In experiments on Mg0.5Zn0.5O (alloy), the band gap is 4.5 eV (film). When the (11-20) surface of MgZnO2 (P3m1) (9.9 Å film) is calculated with PBE0@PBE, the computed E_g is 4.5 eV.

When a (100) slab of tetragonal ZrOS (P4/nmm, #129) (10.7 Å film) is calculated with r²SCAN, the computed E_g is 1.9 eV.

When a (11-20) slab of NbLiS₃ (R3c, #161) (9.5 Å film) is calculated with PBEsol, the computed E_g is 1.2 eV.

When Pd2PtCo3O6 (C2/m) is calculated with r²SCAN, the computed E_g is 0.0 eV.

We ran HSE06@PBE on In₂SeS (R3m, #160) and found that its computed E_g is 1.0 eV.

We ran LDA (VWN) on PbBrI (R3m, #160) and found that its computed E_g is 2.2 eV.

In the lab, ZnF2 (P42/mnm) shows a band gap of 7.0 eV. We ran r²SCAN on ZnF₂ (P6₂22, #180) and found that its computed E_g is 4.8 eV.

When a (11-20) slab of CdPbSeTe (R3m, #160) (6.4 Å film) is calculated with HSEsol, the computed E_g is 2.2 eV.

In experiments on Si0.5Ge0.5 (alloy, amorphous), the optical gap is 1.43 eV (film, hydrogenated a-Si,Ge:H, about 50 at.% Ge, magnetron sputtered, Tauc plot). When zinc-blende SiGe is calculated with HSE06, the computed E_g is 1.1 eV.

When a (100) slab of Zn₂HgSeTe₂ (Imm2, #44) (8.6 Å film) is calculated with HSE06@PBE, the computed E_g is 1.9 eV.

In the lab, bulk Ga2O3 (β, C2/m) shows an optical gap of 4.7 eV (single crystal, (100) face, UV transmission). We ran HSE06@PBE on a (100) slab of beta-Ga₂O₃ (C2/m, #12) (17.9 Å film) and found that its computed E_g is 4.0 eV.

Measurements on bulk CaF2 (Fm-3m) find a band gap of 12.0 eV (298 K). When a (111) slab of alpha-CaF₂ (6.4 Å film) is calculated with HSE06@PBE, the computed E_g is 8.6 eV.

We ran HSE06 on AsSb₃Se₆ (Cm, #8) (remark: doubtful: the gap is so narrow that the bands may be crossed or inverted) and found that its computed E_g is 0.1 eV.

When Cd₃STe₂ (Cm, #8) is calculated with PBE, the computed E_g is 0.2 eV.

As measured, bulk FeSb2 (Pnnm) has a band gap of 0.03 eV (single crystal, thermally activated resistivity). We ran PBEsol on a (110) slab of FeSb₂ (Pnnm, #58) (8.6 Å film) (remark: doubtful) and found that its computed E_g is 0.0 eV.

Experimentally, bulk CdS (wurtzite, P63mc) has a band gap of 2.5 eV. We ran HSE06 on the (11-20) surface of wurtzite CdS (P63mc) (8.4 Å film) and found that its computed E_g is 2.8 eV.

When Al₂PAs (Cm, #8) is calculated with HSE06+D4, the computed E_g is 2.1 eV.

We ran HSE06@PBE on Al₃GaMg₆O₁₂ (Cm, #8) and found that its computed E_g is 4.9 eV.

We ran PBEsol on AgAu₂Pt₂Pd (Amm2, #38) and found that its computed E_g is 0.0 eV.

When the (100) surface of CoNiCu (C2/m) (18.3 Å film) is calculated with PBE, the computed E_g is 0.0 eV.

When bulk SiC (2H, P63mc) is measured, the band gap is 3.3 eV (indirect). When a (10-10) slab of 2H-SiC (P6₃mc, #186) (8.0 Å film, hydrogen-capped) is calculated with HSE06, the computed E_g is 4.0 eV.

We ran PBE0@PBE on a (010) slab of InI (Cmcm, #63) (6.2 Å film) and found that its computed E_g is 3.3 eV.

We ran r²SCAN on an atomically thin sheet of MoSeTe (R3m, #160) (1 layer) and found that its computed E_g is 1.4 eV.

When Zn₃MgCd₂O₆ (P1, #1) is calculated with HSE06@PBE, the computed E_g is 2.1 eV.

We ran PBEsol on Al₇Ni (Fmmm, #69) and found that its computed E_g is 0.0 eV.

We ran PBE0+D3(BJ) on a (100) thin film of Ti₂CaSrO₆ (about 8 Å thick, with Se for the outermost O) and found that its computed E_g is 2.5 eV.

We ran optB88-vdW on MoNbB₄ (Immm, #71) and found that its computed E_g is 0.0 eV.

We ran PBEsol on LaSi2NbO8 (I-4m2) and found that its computed E_g is 2.4 eV.

We ran WC on Al₃Ga₂Sc₃N₈ (Pm, #6) and found that its computed E_g is 2.8 eV.

We ran HSE06@PBE on Bi₂Sb₂STe₂Se₃ (Cm, #8) (remark: doubtful: the step to a band edge, which was taken from another method's bands, may not hold here) and found that its computed E_g is 0.0 eV.

We ran PBEsol on GaInSbP (R3m, #160) and found that its computed E_g is 0.0 eV.

We ran HSE06@PBE on an atomically thin sheet of Sn₂SSe (P2₁/m, #11) (1 layer) and found that its computed E_g is 1.4 eV.